Calculated properties

[DFT (PBEsol)] Ag₂AuSn (space group P3m1): formation energy = 0.1 eV per atom
[DFT (PBEsol)] SiZr₂ (space group I4/mcm): formation energy = -0.8 eV per atom; vs measured: formation enthalpy = -210 kJ/mol (298 K)
[DFT (PBEsol)] AgCu₂Ni (space group P4/mmm): formation energy = 0.1 eV per atom
[PET-OMAD-S (machine-learned potential)] In₂Li₃ (space group R3̄m): formation energy = -0.3 eV per atom; vs measured: formation enthalpy = -130.5 kJ/mol (298 K, solution calorimetry in liquid tin)
[DFT (PBEsol)] half-Heusler GeHfPt (space group F4̄3m): formation energy = -1.0 eV per atom
[PET-OMat-S (machine-learned potential)] TlInS2-III (space group P63/mmc): formation energy = -0.5 eV per atom
[PET-OMAD-S (machine-learned potential)] As₃Ba₂BiMg₄ (space group Cm): formation energy = -0.8 eV per atom
[DFT (PBEsol)] ordered Li₂Se₀.₇₅S₀.₂₅ (space group Pm3̄m): formation energy = -1.3 eV per atom
[rVV10] InZr (space group P4/nmm): formation energy = -0.1 eV per atom
[PET-OMAD-S (machine-learned potential)] LaLiSi (space group P6₃/mmc): formation energy = -0.5 eV per atom
[DFT (PBEsol)] NbSi₄W (space group Cmmm): formation energy = -0.5 eV per atom
[DFT (PBEsol)] OZn: formation energy = -1.5 eV per atom; vs measured: formation enthalpy = -1.816 eV/atom (hexagonal, 298 K)
[SCAN] CSi5 (space group I-4m2): formation energy = 0.2 eV per atom
[DFT (PBE)] CuNi (space group I4₁/amd) (remark: doubtful: it includes the strain energy of another functional's geometry): formation energy = 0.1 eV per atom
[DFT (PBEsol)] rock-salt FNa: formation energy = -2.7 eV per atom; vs measured: formation enthalpy = -2.95 eV/atom (standard enthalpy)
[PET-MAD-S 1.6 (machine-learned potential)] AgCuSi (space group P6₃/mmc): formation energy = 0.2 eV per atom